First-principles data

DFT-PBEsol run on tetragonal HfTiLi2 (space group No. 99) finished: calculated electronic band gap = 0.0 eV
DFT (r2SCAN) run on trigonal GaAlN2 (space group No. 156), -2.4% biaxial strain in the (10-10) plane finished: c lattice constant = 4.974 Å, calculated density = 4.904 g cm⁻³, avg. NN distance r_NN = 1.882 Å, minimum first-shell distance around Ga = 1.914 Å, longest Ga–X distance (X = first-shell neighbor) = 1.937 Å, lattice strain Δd/d_0 of the (10-10) planes = 1.536 %
DFT-PBEsol run on rhombohedral Cr2Se3 (chromium(III) selenide) (space group No. 167) finished: electronic density of states near the Fermi level (within about 0.2 eV) = 0.107 states/eV per atom, maximum spin magnetic moment on a single atom = 2.904 μ_B; vs measured: Cr2Se3 (R-3): ordered moment 2.6 μB (for Cr, 6.5 K, quoted from the magnetic structure study of Adachi et al.)
hybrid DFT (HSE06) run on trigonal TlCdInCl6 (space group No. 149) finished: wavenumber of the lowest-lying optical phonon at the Brillouin zone centre (negative if imaginary) = 32.10 cm⁻¹